Mg3Sb2P4 in P-43m
functional: MACE-MPA-0 (machine-learned potential)
remark: without LO-TO splitting
highest phonon wavenumber at q = 0 (without LO–TO splitting): 253 1/cm

SnGe2SiO8 in Pmmm
functional: DFT-PBE
remark: without LO-TO splitting
highest phonon wavenumber at q = 0 (without LO–TO splitting): 843 1/cm

hcp Mg in P63/mmc
functional: DFT-r2SCAN
remark: without LO-TO splitting
highest phonon wavenumber at q = 0 (without LO–TO splitting): 265 1/cm
expt.: highest zone-centre phonon 7.23 THz (hcp, 290 K, Γ3+ mode, from force-constant fit to measured phonon data)

CrFeB8 in P2/m
functional: MACE-MPA-0 (machine-learned potential)
remark: without LO-TO splitting
highest phonon wavenumber at q = 0 (without LO–TO splitting): 839 1/cm

rock-salt VN in Fm-3m
functional: DFT-PBE
remark: without LO-TO splitting
highest phonon wavenumber at q = 0 (without LO–TO splitting): 359 1/cm

Tl$_{2}$ClBr in No. 123
functional: DFT-PBEsol
remark: without LO-TO splitting
highest phonon wavenumber at q = 0 (without LO–TO splitting): 69 1/cm

RbNi$_{4}$In$_{6}$ in No. 187
functional: SevenNet-l3i5 (machine-learned potential)
remark: without LO-TO splitting
highest phonon wavenumber at q = 0 (without LO–TO splitting): 186 1/cm

Ge$_{3}$Si in No. 160, +2.4% shear strain between [0001] and [11-20]
functional: PET-OMat-S (machine-learned potential)
remark: without LO-TO splitting
highest phonon wavenumber at q = 0 (without LO–TO splitting): 383 1/cm

NbMo in No. 65, at 4 GPa
functional: MACE-MPA-0 (machine-learned potential)
remark: without LO-TO splitting
highest phonon wavenumber at q = 0 (without LO–TO splitting): 239 1/cm

Co2Ag2AlBi in P3m1, trigonal
functional: SevenNet-l3i5 (machine-learned potential)
remark: without LO-TO splitting
highest phonon wavenumber at q = 0 (without LO–TO splitting): 343 1/cm

Mg$_{3}$CdZn$_{2}$Se$_{6}$ in No. 156
functional: DFT-PBE
remark: without LO-TO splitting
highest phonon wavenumber at q = 0 (without LO–TO splitting): 314 1/cm

anatase titanium(IV) oxide
functional: Buckingham (force field)
remark: without LO-TO splitting
highest phonon wavenumber at q = 0 (without LO–TO splitting): 825 1/cm
expt.: highest zone-centre phonon 639 cm⁻¹ (anatase, powder, Raman)